compound & space group & case & theory & remark & result & expt. \\
\hline
La$_{3}$Rh$_{3}$SnSb$_{2}$ & No. 38 & - & DFT (PBE) & - & ΔH$_{f}$ -0.9 eV per atom & - \\
Si4N4SeO & Cm & - & mBJ & - & computed largest eigenvalue gap in the neighborhood of the Fermi level 5.183 eV; computed gap between the highest occupied and lowest unoccupied levels 5.183 eV & - \\
CoNiB & No. 69 & - & DFT (PBE) & - & volume 9 A^3/atom & - \\
Cu & Fm-3m & neutral Cu vacancy, 27-atom cell, from the pure elements & r2SCAN meta-GGA & - & formation energy E$_{f}$ 1.1 eV & Cu (Fm-3m): vacancy formation energy 1.17 eV (formation entropy assumed 1.5k, dilatometry and X-ray diffraction) \\
AuAg3 & P63/mmc & (0001) surface, 9.4 Å film & DFT-LDA & doubtful & DOS near E$_{F}$ (about ±0.2 eV) 0.220 states/eV per atom & - \\
Ba3Zn2As4 & C2/m & - & PET-OMat-S+D3(BJ) (machine-learned potential) & - & volume 28 A^3/atom & volume 28.08 Å³/atom (296 K, diffraction) \\
Ba$_{3}$Al$_{2}$Si$_{2}$ & No. 71 & (010) surface, 7.5 Å thick film & DFT (PBE) & - & DOS near E$_{F}$ (about ±0.2 eV) 0.626 states/eV per atom & - \\
TeO$_{2}$ (tellurium dioxide) & - & (001) thin film, approximately 9 Å thick, with Si on the outermost Te sites & HSE06@PBE & - & ionization potential (IP) 7.6 eV & - \\
Ga$_{2}$Al$_{2}$SiO$_{8}$ & No. 12 & (001) surface, 22.3 Å thick film & DFT (PBEsol) & - & nearest-neighbor distance averaged over all atoms 1.805 Å; separation of the film's two opposite outermost atomic planes 21.76 Å; min. internuclear distance 1.731 Å & - \\
Ge$_{3}$Si$_{3}$N$_{8}$ & No. 174 & neutral germanium-on-silicon antisite defect, 28-atom supercell, elemental reference states & PET-OMat-S (machine-learned potential) & - & formation energy E$_{f}$ 2.5 eV & - \\
InGaAlN$_{3}$ & No. 4 & (001) surface, 9.8 Å thick film & PET-OMat-S (machine-learned potential) & - & γ$_{surf}$ 1.8 J/m2 & - \\
SiGeC$_{2}$ & No. 115 & (100) surface, hydrogen-terminated film, 11.0 Å thick & DFT (PBEsol) & - & ionization potential (IP) 4.7 eV & - \\
Mo3ReS8 & Pmm2 & neutral Mo vacancy (site 2 of 3), 24-atom cell & PBE+D3(BJ) & - & DOS near E$_{F}$ (about ±0.4 eV) 0.371 states/eV per atom & - \\
Ru$_{5}$Pt$_{3}$ & No. 25 & neutral ruthenium vacancy defect (site 1 of 5), platinum-rich, 32 atoms/cell & PET-OMat-S (machine-learned potential) & - & formation energy E$_{f}$ 1.8 eV & - \\
ZrO$_{2}$ (zirconium dioxide) & No. 29 & (100) surface, 8.0 Å thick film & DFT (PBEsol) & - & CBM depth below vacuum 3.6 eV & ZrO2 (phase not stated): electron affinity 2.5 eV \\
CdHgZnTe$_{3}$ & No. 8 & (010) surface, 6.9 Å thick film & DFT (PBEsol) & doubtful: it includes the strain energy of another functional's geometry & γ$_{surf}$ 0.3 J/m2 & - \\
ZrHfC$_{2}$ & No. 166 & (10$\bar{1}$0) surface, 5.7 Å thick film & DFT-LDA & - & electron work function 4.2 eV & - \\
Ti$_{2}$PBr & No. 187 & selenium at the bromine position, doped with 11.1% selenium, biaxially strained by +2% in the ordered crystal's own (0001) plane & DFT (PBE) & - & DOS near E$_{F}$ (about ±0.4 eV) 0.876 states/eV per atom & - \\
WSiC$_{2}$ & No. 156 & gallium at the silicon position (site 2 of 2), site fraction 1/8 & DFT (PBE) & - & DOS near E$_{F}$ (about ±0.4 eV) 0.347 states/eV per atom & - \\
GaAlO$_{3}$ & No. 8 & nitrogen at the oxygen position (next to 3 Ga), 8.33% N-doped & HSE06@PBE & - & computed gap between the highest occupied and lowest unoccupied levels 2.862 eV; cell spin magnetic moment 1 μ_B; largest single-site spin moment (m$_{max}$) 0.296 μ_B & - \\
CuO (copper(II) oxide) & No. 131 & (101) surface, 5.0 Å thick film & r2SCAN meta-GGA & - & DOS near E$_{F}$ (about ±0.2 eV) 0.584 states/eV per atom & - \\
MnP-type iridium monosilicide & No. 62 & (001) surface, 6.3 Å thick film & DFT (PBE) & - & electron work function 4.9 eV & IrSi (Pnma): work function 5.08 eV (photoemission in UHV) \\
Ta$_{2}$VC$_{3}$ & No. 71 & (010) surface, 6.5 Å thick film & DFT (PBE) & doubtful: it includes the strain energy of another functional's geometry & γ$_{surf}$ 1.5 J/m2 & - \\
FeGa$_{3}$ (iron trigallide) & No. 136 & (001) surface, 9.8 Å thick film & AM05 & doubtful & electron work function 4.3 eV & - \\